DFT results

In3SeF7 [P3m1, #156] by r²SCAN+rVV10 => In-projected mean phonon frequency 156 1/cm, Se-projected mean phonon frequency 160 1/cm, F-projected mean phonon frequency 282 1/cm
α-AgCuPO4 by r2SCAN meta-GGA => magnetic moment per atom 0.0 Bohr magnetons per atom
CaAu2GeSe4 [I222] by r²SCAN+rVV10 (remark: has imaginary modes; without LO-TO splitting) => highest-frequency Γ mode without LO–TO splitting 276 1/cm
SrSbO2Cl [Cmcm, #63], T = 600 K by r2SCAN meta-GGA => lattice contribution to the thermal conductivity 2.3 W m⁻¹ K⁻¹, isotopically pure lattice thermal conductivity 2.3 W m⁻¹ K⁻¹, phonon thermal conductivity κph in grains of size 100 nm 2.0 W m⁻¹ K⁻¹, lattice thermal diffusivity (D_lat) 1.1 mm²/s, isochoric volumetric heat capacity 2.11 MJ/(m³ K), mode-heat-capacity-weighted average anharmonic linewidth as a percentage of frequency 5.5
Ga2GeO4F2 [Pnma, #62] by r2SCAN meta-GGA => F_vib including zero-point energy at 50 K 72 meV/atom, F_vib including zero-point energy at 100 K 71 meV/atom, F_vib including zero-point energy at 200 K 64 meV/atom, F_vib including zero-point energy at 298 K 49 meV/atom, F_vib including zero-point energy at 600 K -30 meV/atom, F_vib including zero-point energy at 1000 K -189 meV/atom
pseudowollastonite-type SrSiO3 by r2SCAN meta-GGA => maximum phonon wavenumber 1148 1/cm, average phonon wavenumber 434 1/cm, first-moment Debye temperature 832 K, maximum phonon gap width Δω_max 174 1/cm, E_ZPE 80.6 meV/atom, specific heat capacity at constant volume cV (T = 298 K) 0.532 J/(g K)
Cs3SiF7 [P4/mbm, #127], hole carriers by r²SCAN + SOC => Seebeck coefficient (1e+18 cm⁻³ doping, 600 K) 837 uV/K, Seebeck coefficient (1e+19 cm⁻³ doping, 600 K) 638 uV/K, Seebeck coefficient (1e+20 cm⁻³ doping, 600 K) 440 uV/K, Seebeck coefficient (1e+21 cm⁻³ doping, 600 K) 239 uV/K
V2AlC MAX phase [P63/mmc] by r2SCAN meta-GGA => mean linear expansion coefficient α at 100 K 2.3 ppm/°C, mean linear expansion coefficient α at 200 K 5.5 ppm/°C, mean linear expansion coefficient α at 300 K 7.0 ppm/°C, mean linear expansion coefficient α at 400 K 7.8 ppm/°C, mean linear expansion coefficient α at 500 K 8.2 ppm/°C, mean linear expansion coefficient α at 700 K 8.7 ppm/°C; vs experiment: linear thermal expansion coefficient 9.4 10⁻⁶/K (polycrystal, 298 to 1473 K, dilatometry)
As2Te5 [C2/m, #12], electron transport by HSE06 + SOC => Seebeck coefficient (1e+18 cm⁻³ doping, 900 K) -16 uV/K, Seebeck coefficient (1e+19 cm⁻³ doping, 900 K) -25 uV/K, Seebeck coefficient (1e+20 cm⁻³ doping, 900 K) -94 uV/K, Seebeck coefficient (1e+21 cm⁻³ doping, 900 K) -68 uV/K
BaCrSi4O10 [P4/ncc] by r²SCAN+U => E_f -3.0 eV/atom
α-NaFeO2-type SrHfN2, electron transport by HSE06 + SOC => Seebeck coefficient (1e+18 cm⁻³ doping, 600 K) -552 uV/K, Seebeck coefficient (1e+19 cm⁻³ doping, 600 K) -355 uV/K, Seebeck coefficient (1e+20 cm⁻³ doping, 600 K) -170 uV/K, Seebeck coefficient (1e+21 cm⁻³ doping, 600 K) -49 uV/K
BaGe4O9 [P321, #150], electron transport by r²SCAN + SOC => (PF/τ)_max (300 K) 2.6 ×10¹⁰ W/(m K² s), (PF/τ)_max (600 K) 7.0 ×10¹⁰ W/(m K² s), (PF/τ)_max (900 K) 13 ×10¹⁰ W/(m K² s)
NaLaNiWO6 [P21/m, #11] by r²SCAN+U => magnetic moment per atom 0.0 Bohr magnetons per atom
GeO2 [Ima2, #46] by r2SCAN meta-GGA (remark: signs depend on the cell's orientation) => piezoelectric tensor component e15 0.10 C/m², piezoelectric tensor component e24 0.07 C/m², piezoelectric tensor component e31 0.36 C/m², piezoelectric tensor component e32 0.20 C/m², piezoelectric tensor component e33 -0.29 C/m²
KPrS2 [R-3m, #166], T = 600 K by r²SCAN+rVV10 => frequency at which the normalised accumulated lattice thermal conductivity reaches 50% 65 1/cm, frequency at which the normalised accumulated lattice thermal conductivity reaches 90% 122 1/cm
ZrTi2N4 [Cmcm, #63] by r²SCAN + SOC (remark: The undoped crystal's own electrons and holes change the coefficient by 10 μV/K or more up to 10²¹ per cm³ at 300 K, up to 10²¹ at 600 K and up to 10²¹ at 900 K, and the second set's often at heavier doping and lower temperature too. Those values hang on the overlap, and on giving electrons and holes the same relaxation time. r2SCAN can close a real gap. HSE06 gives these bands no gap) => Seebeck coefficient at zero doping and T = 300 K 2 uV/K, Seebeck coefficient at zero doping and T = 600 K 3 uV/K, Seebeck coefficient at zero doping and T = 900 K 4 uV/K
ZnSnAs2 [R3m, #160], electron transport by r²SCAN + SOC (remark: The undoped crystal's own electrons and holes change the coefficient by 10 μV/K or more up to 10¹⁹ per cm³ at 300 K, up to 10²⁰ at 600 K and up to 10²⁰ at 900 K, and the second set's often at heavier doping and lower temperature too. Those values hang on the gap, and on giving electrons and holes the same relaxation time. r2SCAN usually makes a gap too narrow. HSE06 gives these bands a gap of 0.04 eV) => (PF/τ)_max (300 K) 13 ×10¹⁰ W/(m K² s), (PF/τ)_max (600 K) 33 ×10¹⁰ W/(m K² s), (PF/τ)_max (900 K) 57 ×10¹⁰ W/(m K² s)
PtBe5 [F-43m, #216] by r2SCAN meta-GGA => Pt-projected mean phonon frequency 134 1/cm, Be-projected mean phonon frequency 520 1/cm
LiAsF6·H2O [Imma, #74] by r2SCAN meta-GGA => root mean square displacement (RMSD) of Li along the crystallographic a axis at 298 K 0.137 Å, b-axis RMS displacement of Li at 298 K 0.142 Å, rms displacement of Li along c at 298 K 0.156 Å, root mean square displacement (RMSD) of H along the crystallographic a axis at 298 K 0.216 Å, b-axis RMS displacement of H at 298 K 0.194 Å, rms displacement of H along c at 298 K 0.213 Å
GaSb3(PO4)6 [R3, #146] by r2SCAN meta-GGA => highest longitudinal piezoelectric constant e 0.08 C/m², max. longitudinal piezo coefficient d 0.5 pC/N, max. shear d coefficient 0.6 pC/N, magnitude of the piezoelectric charge constant under hydrostatic pressure 0.9 pC/N, max. longitudinal piezo voltage constant g 8.4 mV m/N, maximum thickness-mode electromechanical coupling coefficient k_t² 0.1 %
Ca2NbMoO6 [P21/c] by r²SCAN+U => Ca RMS displacement per axis at 0 K 0.049 Å, Nb RMS displacement per axis at 0 K 0.031 Å, Mo RMS displacement per axis at 0 K 0.030 Å, O RMS displacement per axis at 0 K 0.057 Å
Bi3InSe6 [R3m, #160] by r2SCAN meta-GGA => ordinary index of refraction no (E ⊥ c) 3.944, refractive index for polarisation parallel to the c-axis 3.247
La8AsSe3S4 [R-3m, #166] by r2SCAN meta-GGA => temperature coefficient of resistance (TCR) at 300 K 0.35 % per K, 77 K resistivity 6.8 μΩ cm, ρ_wire (8 nm, 300 K, best of three axes) 59 μΩ cm, current-weighted carrier mean free path ℓ (300 K) 6.3 nm, Drude scattering time τ at 300 K 12 fs, κe (Wiedemann–Franz, 300 K) 20 W m⁻¹ K⁻¹
Bi12GeO20 [I23, #197] by r2SCAN meta-GGA => maximum Pockels coefficient r_max 3.61 pm/V, (n³r)_max 49.0 pm/V, highest n³r normalized by the relative permittivity in the field direction 1.31 pm/V, index of refraction 2.384; vs experiment: refractive index 2.55